Computed values

As measured, SnSe2 (P-3m1) has a volume of 25.74 Å³/atom (diffraction). Calculations on 1T-SnSe2 in P-3m1 with r2SCAN+rVV10 yield a volume of 26.3 Å³/atom.